DFT results

orthorhombic Ge5 Ir3 Pr2 (Ibam)
functional: r²SCAN
V/N: 18.7 Å3/atom

Pt9Ag17Sb (R3m)
functional: r²SCAN
V/N: 16.6 Å3/atom

BaMg2S3 (Immm)
functional: r2SCAN+rVV10
V/N: 22.8 Å3/atom

cubic Hf3 N3 Zr1 (I-43m)
functional: r²SCAN
V/N: 13.4 Å3/atom

Li2ZrN2 (P-3m1)
functional: r2SCAN+rVV10
V/N: 10.0 Å3/atom

orthorhombic Mo5 Pt1 Ta6 (Immm)
functional: r²SCAN
V/N: 16.6 Å3/atom

monoclinic Al1 O4 P1 (P21)
functional: LDA
V/N: 15.0 Å3/atom
experiment: Al1 O4 P1 (P3221): volume = 12.88 Å³/atom (298 K, diffraction)

cubic Al1 As8 In7 (F-43m)
functional: r2SCAN+rVV10
V/N: 27.4 Å3/atom

triclinic Ca8 Fe8 La8 O48 Rh1 Sn7 (P1)
functional: r2SCAN+U
V/N: 12.3 Å3/atom

monoclinic Ag2 Ga2 Se3 Te1 (C2)
functional: r2SCAN+rVV10
V/N: 25.9 Å3/atom

La4ON2 (R-3m), no spin
functional: r2SCAN+rVV10
V/N: 21.0 Å3/atom

tetragonal Rh4 Sb2 Sr1 (P42/mnm)
functional: r²SCAN
V/N: 19.0 Å3/atom

α-CoV2O6 (C2/m)
functional: r2SCAN+rVV10
V/N: 10.7 Å3/atom
experiment: CoV2O6 (C2): volume = 11.12 Å³/atom (diffraction)

monoclinic Ca2 Cl5 Tl1 (P21/c)
functional: r2SCAN+rVV10
V/N: 24.7 Å3/atom

FeB-type YPt
functional: r²SCAN
V/N: 22.1 Å3/atom

LaPtSn2 (Immm)
functional: r2SCAN+rVV10
V/N: 24.6 Å3/atom